Task: estimate the r2SCAN result for the (001) surface of MgB2C2 (space group Pbcm) (remark: may be polar).
Answer: E_surf 1.63 J/m^2

Task: estimate the r2SCAN result for a (01-12) slab of rhombohedral IMo3Te3 (space group R-3, No. 148).
Answer: WF 4.83 eV

Q: What does r2SCAN give for a (211) slab of cubic LaN8Y7 (space group Fm-3m, No. 225)?
A: The E_surf is 2.25 J/m^2.

Q: What does r2SCAN give for triclinic CuHgLi3S8SiSnZn (space group P1, No. 1)?
A: The bulk modulus B_0 is 51 GPa.

Task: estimate the BEEF-vdW result for Li12Pt9Al26Si (space group P-3m1).
Answer: density 6.14 g/cm^3, energy relative to competing phases 36 meV/atom and DOS at E_F 0.16 per eV per atom

Task: estimate the r2SCAN result for orthorhombic O32PtTi15 (space group Fmmm, No. 69).
Answer: atomic volume 10.4 A^3/atom

Task: estimate the r2SCAN result for a (115) slab of monoclinic AlC6GaTa3Ti4 (space group P2/m, No. 10).
Answer: E_surf 1.60 J/m^2

Q: What does r2SCAN give for orthorhombic CuS2Y (space group Pnma, No. 62)?
A: The ΔH_f is -1.61 eV atom⁻¹.

Q: What does r2SCAN give for orthorhombic Al2CaRu (space group Cmcm, No. 63)?
A: The modulus of rigidity is 30 GPa and the Young's modulus of elasticity is 77 GPa.

Task: estimate the r²SCAN+rVV10 result for monoclinic Be3MgTe6Zn2 (space group C2, No. 5).
Answer: ΔH_f -0.56 eV atom⁻¹

Task: estimate the r²SCAN+rVV10 result for Y4In2Se7 (space group P21/m).
Answer: density 5.17 g/cm^3, energy relative to competing phases 78 meV/atom and cohesive energy 4.90 eV atom⁻¹

Task: estimate the PBEsol result for antiperovskite AuCa3N.
Answer: atomic volume 21.7 A^3/atom
Experiment gives it a volume of 22.42 Å³/atom (diffraction).

Q: What does r2SCAN give for a (210) slab of triclinic Te8Y6Zr (space group P-1, No. 2)?
A: The r2SCAN energy change on adsorption of H2 without dissociation is -0.33 eV.

Q: What does r2SCAN give for monoclinic Ag8F48TlV7 (space group P21/m, No. 11)?
A: The density is 4.13 g/cm^3, the energy relative to competing phases is 22 meV/atom, the cohesive energy is 3.98 eV atom⁻¹ and the DOS at E_F is 0.00 per eV per atom.

Task: estimate the r2SCAN result for monoclinic HfO12SnW2Y2 (space group Pc, No. 7).
Answer: net spin moment 0.00 μ_B/atom

Q: What does PBEsol give for trigonal KO3Ti2 (space group P-3m1, No. 164)?
A: The ΔH_f is -2.47 eV atom⁻¹.

Q: What does r²SCAN+rVV10 give for hexagonal LaMoSe14Ta3W3 (space group P-6, No. 174)?
A: The net spin moment is 0.00 μ_B/atom.

Task: estimate the r2SCAN result for Mg2Ni3O6 (space group C2/m).
Answer: bulk modulus B_0 155 GPa

Task: estimate the r2SCAN result for a (0001) slab of hexagonal N4Si2Ta (space group P63/mmc, No. 194).
Answer: E_vac − E_VBM 5.66 eV

Q: What does r2SCAN give for a (-122) slab of triclinic AsS6Sc5 (space group P-1, No. 2)?
A: The E_surf is 0.58 J/m^2.

Q: What does HSE06+D3 give for rhombohedral BeTe2Zn (space group R3m, No. 160)?
A: The theoretical bandgap energy is 2.45 eV.

Q: What does r2SCAN give for orthorhombic Ba4In3O10Tl (space group Pma2, No. 28)?
A: The net spin moment is 0.00 μ_B/atom.

Task: estimate the PBEsol result for a (170) slab of orthorhombic BNbW2 (space group Cmcm, No. 63).
Answer: WF 4.75 eV

Task: estimate the r2SCAN result for rhombohedral B8In5O24TlZr2 (space group R-3, No. 148).
Answer: density 5.23 g/cm^3 and cohesive energy 6.07 eV atom⁻¹